First-principles data

compound; space group; case; functional; remark; result; lab value
Li4Fe3Ti3Nb2O16; P1; -; HSE06; -; calculated E_gap 1.64 eV; -
ilmenite-type lithium niobate; -; native O interstitial; the study of a defect in DD-RSH-CAM (with r2SCAN's lattice and size correction); -; "donor ionisation energy EC − ED calculated with DD-RSH-CAM 4.44 eV; defect acceptor level above the VBM (DD-RSH-CAM) 4.06 eV; distance of the deepest charge transition level from the closer band edge, calculated with DD-RSH-CAM 3.02 eV"; -
TiTa2Se4; C2/m; -; r2SCAN+rVV10; -; "mass per unit volume 8.75 g cm⁻³; decomposition energy (negative if stable) 29 meV atom⁻¹; atomization energy per atom 5.67 eV/atom; density of states at the Fermi level 0.46 per eV per atom"; -
La3Ni (010) surface; Pnma; -; the study of adsorption in HSE06+D4 (starting from r2SCAN's structures); -; "HSE06-D4 adsorption energy of COOH -3.07 eV; ΔEad(COOH) − ΔEad(HCOO) from D4-corrected HSE06 1.99 eV; HSE06-D4 adsorption energy of HCOO -5.06 eV"; -
NaLiO (001) surface; P4/nmm; -; r2SCAN; -; surface energy per unit area 0.51 J/m2; -
BiNiO4; I41md; -; HSE06; -; ΔEf -0.78 eV/atom; -
Ti3C2P; P63/mmc; -; r2SCAN; -; "shear elastic modulus 147 GPa; elastic modulus (E) 359 GPa"; -
CaGd4O7; P-1; interstitial Ni; r2SCAN; -; "binding energy Eb of one inserted Ni atom -3.39 eV; volume occupied by a single inserted Ni atom 8.2 Å^3; ΔM_tot of the cell on adding one Ni atom 0.00 μB"; -
LiSrP; P63/mmc; -; r2SCAN+rVV10; -; "shear elastic modulus 41 GPa; elastic modulus (E) 96 GPa"; -
ZrTi7O16; P1; -; r2SCANh; -; magnetic moment per atom 0.00 μB per atom; -
GdTiO3; Pnma; -; r2SCAN+rVV10; -; "equilibrium crystal shape (ECS) elongation 1; Wulff shape flatness 1.01; relative area of the most exposed facet family in the Wulff construction 48 %; mean surface energy of the equilibrium morphology 1.636 J/m2; formation energy ΔEf for a 5 nm crystallite -3.409 eV/atom; sphericity Ψ of the equilibrium particle shape 0.95"; -
La2O; R-3m; (0001) surface; RPBE; -; RPBE adsorption energy of N -2.00 eV; -
diphosphorus triselenide (P2Se3); P21/c; -; r2SCAN+rVV10; -; mean atomic volume 25.3 Å³ per atom; -
nitratine (sodium nitrate); -; -; HSE06; -; calculated E_gap 5.16 eV; -
CaZn2F6 (011) surface; Pnma; -; r2SCAN; -; surface energy per unit area 0.67 J/m2; -
NaCl-type thorium monosulfide; -; -; r2SCAN; -; "mass per unit volume 9.36 g cm⁻³; decomposition energy (negative if stable) -126 meV atom⁻¹; atomization energy per atom 6.49 eV/atom; density of states at the Fermi level 0.63 per eV per atom"; density 9.5 g/cm³ (cubic, 293 K), cohesive energy 6.55 eV per atom (heat of atomization)
Ba3SnP3; P21/c; -; r2SCAN; -; high-frequency relative permittivity 9.24; -
CS2; Cmce; (111) surface; r2SCAN+rVV10; -; surface energy per unit area 0.10 J/m2; -
InAlSe3; P61; -; DD-RSH-CAM with spin-orbit coupling; -; calculated E_gap 3.06 eV; -
ScTi2N2; P-3m1; (01-12) surface; r2SCAN; -; WF 3.08 eV; -
bixbyite-type praseodymium(III) oxide; -; -; r2SCAN; -; mean atomic volume 17.8 Å³ per atom; Pr2O3 (P321): volume 15.40 Å³/atom (diffraction)
Fe2CoB2 (111) surface; Cmmm; slab: large; learned potential, on a structure that it relaxed and DFT didn't; -; MLIP adsorption energy of F (MLIP-relaxed structure, no DFT relaxation) -0.686 eV; -
ScO; Fm-3m; (100) surface; r2SCAN; on (100), nearest to Sc; r2SCAN activation energy for H2 dissociation from the gas phase 0.07 eV; -
Ba2CdAs2; Cmc21; -; r2SCAN; -; mean atomic volume 32.9 Å³ per atom; volume 32.18 Å³/atom (150 K, diffraction)